Calculated properties

formula & space group & system & functional & remark & result & experiment \\
\hline
As₄P₃Br₃ & - & ultrathin sheet, uniaxial strain ε_xx = -2.4%, x ∥ shortest lattice vector & DFT (PBEsol) & doubtful & electron affinity (EA) 4.42 eV & - \\
Sn₂SrCaO₆ & No. 25 & - & MACE-MPA-0 (machine-learned potential) & - & wavenumber of the lowest-lying optical phonon at the Brillouin zone centre (negative if imaginary) 58.31 cm-1 & - \\
SnNiIn₂ & No. 156 & at a pressure of 8 GPa & DFT (r2SCAN) & - & density of states within about 0.2 eV of the Fermi energy 0.470 states/eV per atom & - \\
MgBaC₂O₆ & No. 167 & at a pressure of 12 GPa & DFT (PBEsol) & - & CBM effective mass 1.01 mₑ & - \\
GaCuSi & No. 131 & - & DFT (PBE) & - & energy relative to the ordered F4̄3m structure 10.42 meV per atom & - \\
CdZnSn4O10 & Amm2 & on the lattice of MgZnSn4O10 & DFT (PBEsol) & - & CBM effective mass 0.22 mₑ & - \\
H₃Cu₂O₃Cl & No. 166 & biaxial ε_∥ = +2.4%, (101̄0) plane & DFT (r2SCAN) & - & c 14.08 Å; ρ 3.715 g/cm^3; nearest-neighbor distance averaged over all atoms 1.326 Å; shortest bond length from Cu to its first coordination sphere 1.932 Å; first-shell Cu bond distance (max.) 2.455 Å; strain along the (101̄0) plane normal -3.644 % & unstrained H3Cu2O3Cl (paratacamite, R-3m): density = 3.74 g/cm³; unstrained H3Cu2O3Cl (R-3m): a = 6.827, c = 14.041 Å (diffraction) \\
MnCoAsBr & P3m1 & at 4 GPa & optB86b-vdW & - & magnetization M 0.61 μB/atom & - \\
MgCd5S6 & P31m & +3% uniaxial strain along [0001] & DFT (r2SCAN) & - & CBM effective mass 0.18 mₑ & - \\
In₂BrI & No. 8 & biaxial ε_∥ = -2%, (001) plane & HSE06@PBE & - & calculated direct gap E_g,dir 1.020 eV & - \\
Ti₃HfC₂N₂ & No. 25 & ε_[010] = +3%, uniaxial & DFT (PBEsol) & - & first-shell C bond distance (max.) 2.224 Å; mean transverse strain ε_trans -0.498 % & - \\
Si₅CGe₄ & No. 160 & ε_[0001] = -2%, uniaxial & GFN1-xTB (tight binding) & - & calculated band gap 0.00 eV & - \\
V₂LiNaO₄ & No. 164 & - & PET-MAD-S 1.6 (machine-learned potential) & - & volume 8.8 Å³ per atom & - \\
cubic perovskite NbBaO₃ & - & - & DFT (PBEsol) & - & ρ 6.838 g/cm^3; nearest-neighbor distance averaged over all atoms 2.205 Å; a-axis lattice constant 4.073 Å; ⟨d_NN⟩ (Nb site, 6-fold coordination) 2.036 Å & a = 4.093 Å (perovskite, second of two samples, powder diffraction) \\
InGaAl2Sb4 & P3m1 & -1% biaxial strain in the (0001) plane & DFT (PBEsol) & - & volume 30.0 Å³ per atom & - \\
GaBP2 & P3m1 & - & r2SCAN+D3(BJ) & - & directionally averaged hole effective mass (harmonic mean) 0.323 mₑ & - \\
Zn₃CrAs₂Cl₂ & No. 35 & +6.75% [010]/[001] shear strain & HSEsol & - & magnetization M 0.50 μB/atom & - \\
WHfO₅ & No. 6 & biaxial ε_∥ = -3%, (100) plane & DFT (PBEsol) & - & a-axis lattice constant 3.926 Å; b-axis length 3.681 Å; c 6.361 Å; ρ 8.053 g/cm^3; nearest-neighbor distance averaged over all atoms 1.878 Å; shortest bond length from W to its first coordination sphere 1.790 Å & - \\
GeSi₃O₈ & No. 10 & biaxial ε_∥ = -1%, (001) plane & GW (G₀W₀@PBE) & - & calculated band gap 6.35 eV & - \\
hafnium titanate (HfTiO₄) & No. 12 & ε_[010] = +3%, uniaxial & PET-OMAD-S (machine-learned potential) & - & strain energy 8.184 meV per atom; σ (uniaxial, tension positive) 6.824 GPa & - \\
AgHf₂ & No. 139 & - & DFT (PBE) & - & volume 20.8 Å³ per atom & - \\
ThSbSe & No. 129 & - & PBEsol+SOC & doubtful: it includes the strain energy of another functional's geometry & formation enthalpy -1.27 eV atom⁻¹ & - \\
Ni₂AsSb & No. 187 & at a pressure of 8 GPa & PBEsol+SOC & - & volume 14.6 Å³ per atom & - \\
manganese selenide (MnSe) & No. 216 & AFM, alternating (001) planes & DFT (r2SCAN) & - & magnetization M 0.00 μB/atom & - \\
Pb2Sn4SSe5 & Cm & - & DFT (r2SCAN) & - & shortest bond length from S to its first coordination sphere 2.698 Å; first-shell S bond distance (max.) 3.225 Å & - \\
Y2MnFeO6 & P-6m2 & - & DFT (PBEsol) & not the ground state & formation enthalpy -2.55 eV atom⁻¹ & - \\
GeSiP₂ & No. 156 & - & PBE+D3(BJ) & - & formation enthalpy -0.05 eV atom⁻¹ & - \\
Ge₉Si₇ & No. 6 & +2.4% equibiaxial strain in (100), other strain components zero & CHGNet 0.3.0 (machine-learned potential) & - & strain energy 8.762 meV per atom; mean in-plane normal stress in the tension-positive convention 2.568 GPa & - \\
Nb₂ZrHf₃N₆ & No. 156 & biaxial ε_∥ = +2.4%, (0001) plane & PET-OMat-S (machine-learned potential) & - & volume 11.8 Å³ per atom & - \\
Ta3NbC4 & C2/m & - & PW91 & - & density of states within about 0.2 eV of the Fermi energy 0.342 states/eV per atom & - \\
MoS2 & - & sheet, +1.5% biaxial strain in its plane & DFT (PBE) & - & wavenumber of the lowest-lying optical phonon at the Brillouin zone centre (negative if imaginary) 271.9 cm-1 & - \\
NiPtCo₂Fe₄ & No. 12 & biaxial ε_∥ = +2%, (001) plane & PET-OMat-S (machine-learned potential) & - & strain energy 9.213 meV per atom; mean in-plane normal stress in the tension-positive convention 5.808 GPa & - \\